| crystal | symmetry | case | method | remark | result | experimental value |
|---|---|---|---|---|---|---|
| BiAl2Rb2AsH2 | Pc | (2,2) superlattice | DFT (PBEsol) | doubtful | hole effective mass (harmonic mean over directions) 0.231 m_0 | - |
| FeCoPt6 | Fm-3m | 1 + 1 superlattice | DFT (PBEsol) | - | crystallographic density Dx 18.83 g cm⁻³; nearest-neighbor distance averaged over all atoms 2.716 Å; a-axis lattice constant 7.682 Å; average distance between Fe and its 12 nearest neighbours 2.716 Å; average distance between Co and its 12 nearest neighbours 2.716 Å | - |
| AuAgLi4Sb2 | P-4m2 | (2,2) superlattice | DFT (r2SCAN) | - | heat of formation -0.6 eV atom⁻¹ | - |
| ordered Co2FeAl0.5Ga0.5 | Pmmn | (2,2) superlattice | DFT (PBEsol) | - | heat of formation -0.3 eV atom⁻¹ | - |
| CuAu-ordered copper indium sulfide | P-4m2 | - | hybrid DFT (HSE06) | - | heat of formation -0.6 eV atom⁻¹ | CuInS2 (I-42d): formation enthalpy -221.7 kJ/mol |
| fluorite-type SnO2 | Fm-3m | - | MS-PBEl | - | average volume per atom 11 Å3/atom | SnO2 (P42/mnm): volume 11.92 Å³/atom (diffraction) |
| TiGeO4 | P21 | (4,4) superlattice | SG4 | - | CBM effective mass 2.68 m_0 | - |
| δ1-molybdenum mononitride | - | - | DFT (PBEsol) | - | theoretical bandgap 0.0 eV | MoN (hexagonal, ordered, P63mc): band gap 0 eV (a metal, no gap) |
| NbSnAs | P4/nmm | - | SCAN | doubtful: it includes the strain energy of another functional's geometry | heat of formation -0.2 eV atom⁻¹ | - |
| AuAgSr2Ba2O4F2 | Cm | (2,2) superlattice | mBJ | - | hole effective mass (harmonic mean over directions) 2.563 m_0 | - |
| AuCuNi4 | P-3m1 | (1,1) superlattice | WC | - | D(E) averaged from about 0.4 eV below to about 0.4 eV above EF 1.304 states/eV per atom; electron spin polarization in an energy window around EF -60.16 %; maximum local spin moment 0.567 μB | - |
| MnCoZn2 | P4/mmm | - | PBEsol+DMFT | - | maximum PM-phase persistent d-shell moment 3.122 μB; largest equal-time local magnetic moment of any d shell 3.324 μB | - |
| TiRu3Al2 | Cmmm | - | PET-MAD-S 1.6 (machine-learned potential) | - | VRH shear modulus G 97.61 GPa; Hill-averaged Young's modulus 250.6 GPa; Hill-averaged Poisson ratio 0.284; vL (polycrystal) 6.278 km s⁻¹; transverse elastic wave velocity in the polycrystal 3.449 km s⁻¹; ΘD (elastic) 478.8 K | - |
| strontium superoxide (SrO4) | P2/m | - | SCAN+rVV10 | doubtful: it includes the strain energy of another functional's geometry | heat of formation -1.1 eV atom⁻¹ | - |
| Cd2NiCo2CuFe2 | P-4m2 | - | DFT (r2SCAN) | - | D(E) averaged from about 0.4 eV below to about 0.4 eV above EF 0.509 states/eV per atom; electron spin polarization in an energy window around EF -44.91 %; maximum local spin moment 3.032 μB | - |
| NbSe2H | R3m | - | rVV10 | - | hole effective mass (harmonic mean over directions) 1.798 m_0; VRH shear modulus G 30.57 GPa; Hill-averaged Young's modulus 76.82 GPa; c11 181.1 GPa; c12 55.11 GPa; c13 13.97 GPa | - |